First-principles data

In experiments on CuAl2 (I4/mcm), the shear modulus is 41.4 GPa (4.2 K, ultrasonic pulse-echo) and the Young's modulus is 103 GPa.
Task: estimate the r²SCAN+rVV10 result for fluorite-type CuAl2.
Answer: density of states within about 0.2 eV of the Fermi level 0.268 states/eV per atom, mean Fermi velocity 11.87 10⁵ m/s, shear modulus (Hill average) 64.32 GPa, Young's modulus (Hill average) 161.0 GPa, elastic constant C11 182.0 GPa and elastic constant C12 71.24 GPa

Task: estimate the PBE result for SrFeNO2 in P4/mmm (+2% biaxial strain in the (001) plane).
Answer: density of states within about 0.2 eV of the Fermi level 0.474 states/eV per atom, spin polarisation near the Fermi level -18.16 %, largest spin moment on one atom 2.028 μB, energy relative to the unstrained cell 7.219 meV/atom and mean in-plane stress, positive in tension 4.857 GPa

Task: estimate the PBEsol result for SnTiRu in P63/mmc.
Answer: density of states within about 0.2 eV of the Fermi level 0.678 states/eV per atom

Task: estimate the r²SCAN+rVV10 result for ZrSeTe in P3m1.
Answer: density of states within about 0.2 eV of the Fermi level 0.187 states/eV per atom and mean Fermi velocity 4.027 10⁵ m/s

Q: What does vdW-DF-C09 give for TiWO5 in Amm2 (-1.2% biaxial strain in the (001) plane) (remark: doubtful)?
A: The density of states within about 0.2 eV of the Fermi level is 0.095 states/eV per atom.

Q: What does PBE give for Ga2Zn2Ca in P4/nmm?
A: The density of states within about 0.2 eV of the Fermi level is 0.330 states/eV per atom.

When Sb (R-3m) is measured, the Young's modulus is 77.9 GPa (as-cast), the Poisson's ratio is 0.251 and the longitudinal speed of sound is 3420 m/s. When Sb (trigonal, R-3m) is measured, the shear modulus is 20 GPa.
Task: estimate the PBEsol result for Sb in Im-3m.
Answer: density of states within about 0.2 eV of the Fermi level 0.599 states/eV per atom, mean Fermi velocity 14.60 10⁵ m/s, shear modulus (Hill average) 27.19 GPa, Young's modulus (Hill average) 72.32 GPa, Poisson's ratio (Hill average) 0.330 and longitudinal speed of sound in a polycrystal 3.702 km/s

Q: What does r2SCAN give for NbMoC2 in Pmm2 (+1% biaxial strain in the (001) plane, other dimensions held)?
A: The density of states within about 0.2 eV of the Fermi level is 0.625 states/eV per atom, the mean Fermi velocity is 3.662 10⁵ m/s, the energy relative to the unstrained cell is 5.424 meV/atom and the mean in-plane stress, positive in tension is 7.698 GPa.